Simulation summary

In experiments on LaAlO3 (Pm-3m), the volume is 11.08 Å³/atom (diffraction). When cubic lanthanum aluminate is calculated with DFT-PBEsol, the average volume per atom is 11 A^3/atom.
We ran PET-OMat-S (machine-learned potential) on the zirconium tantalum silicide ZrTaSi2 (#11) and found that its lowest optical-branch frequency at the BZ center (negative for an imaginary mode) is 111.5 cm⁻¹.
When the cesium rubidium bismuth fluoride CsRb2BiF6 (#146) is calculated with CAM-B3LYP, the computed direct band gap is 9.243 eV, the G_Hill is 9.32 GPa, the Hill-averaged Young's modulus is 24.67 GPa, the c11 is 43.30 GPa, the c12 is 24.12 GPa and the c13 is 16.85 GPa.
When SbS2 (#12) (+0.5% isotropic strain within the (001) plane) is calculated with r²SCAN+D3(BJ), the computed band gap Eg is 1.0 eV.
When the lutetium gallium oxide LuGaO3 (#74) is calculated with DFT-PBEsol, the elastic Debye temperature θD is 371.8 K.
We ran WC on intermetallic FeGa (#221) and found that its electronic density of states near the Fermi level (within about 0.2 eV) is 1.159 states/eV per atom, its average Fermi velocity is 2.800 10⁵ m/s, its spin polarization near the Fermi level is -73.74 % and its highest spin moment of any atom is 0.714 μB.
When intermetallic WMoPtNi (#47) is calculated with DFT (LDA), the average volume per atom is 14 A^3/atom.
When GaPOSe2S (P1) is calculated with MACE-MPA-0 (machine-learned potential), the polycrystalline transverse sound velocity is 1.986 km s⁻¹ and the elastic Debye temperature θD is 226.2 K.
When InB2As2Sb (Imm2) is calculated with DFT-PBEsol, the ΔEf is 0.2 eV/atom.
When the sodium lithium actinium phosphide NaLi2AcP2 (#164) is calculated with r²SCAN+rVV10, the computed band gap Eg is 1.2 eV.
We ran DFT-PBEsol on intermetallic Ti5Zn (#123) and found that its electronic density of states near the Fermi level (within about 0.2 eV) is 1.377 states/eV per atom, its G_Hill is 40.03 GPa, its Hill-averaged Young's modulus is 107.6 GPa, its c11 is 168.0 GPa, its c12 is 63.86 GPa and its c13 is 107.3 GPa.
We ran DFT-r2SCAN on Nb2TaMo3 (P4mm) and found that its ρ0λ along c is 10.95 10⁻¹⁶ Ω m².
We ran DFT-r2SCAN on TaWAs2 (Imm2) (on the lattice of TaNbAs2) and found that its mean NN distance is 2.615 angstrom and its average W-site bond length (6 nearest neighbors) is 2.610 angstrom.
When the yttrium lutetium sulfide YLu3S8 (#1) is calculated with DFT-r2SCAN, the average volume per atom is 22 A^3/atom.
When TiTa2Nb5 (I4/mmm) is calculated with HISS+SOC, the electronic density of states near the Fermi level (within about 0.2 eV) is 1.159 states/eV per atom.
We ran vdW-DF-cx on MgAlSiN3 (#4) (remark: doubtful: it includes the strain energy of another functional's geometry) and found that its ΔEf is -1.4 eV/atom.
We ran B1WC on the hafnium zirconium tin selenide HfZrSnSe6 (#149) (-1.5% isotropic strain within the (0001) plane) and found that its computed direct band gap is 1.001 eV.
When Mo2S3Se (Pm) is calculated with PBEsol+DMFT, the largest screened d-shell local moment in the paramagnetic phase is 0.080 μB, the largest instantaneous d-shell magnetic moment is 1.722 μB and the quasiparticle mass renormalisation is 1.061.
When the cesium zinc thallium fluoride CsZnTlF4 (#107) (+3% strain applied along the [001] axis) is calculated with DFT (LDA), the average volume per atom is 17 A^3/atom.
We ran DFT-r2SCAN on Ti4BO (#10) and found that its average volume per atom is 13 A^3/atom.
When intermetallic LaPtZn (#194) is calculated with HSE12, the average volume per atom is 22 A^3/atom.
When iron(II) sulfide (#194) is calculated with DFT (LDA), the electronic density of states near the Fermi level (within about 0.4 eV) is 1.162 states/eV per atom.
We ran WC on rock salt zirconium carbide and found that its electronic density of states near the Fermi level (within about 0.4 eV) is 0.159 states/eV per atom.
We ran HSEsol on VRh3Ga2 (P4/mmm) and found that its lowest optical-branch frequency at the BZ center (negative for an imaginary mode) is 90.73 cm⁻¹.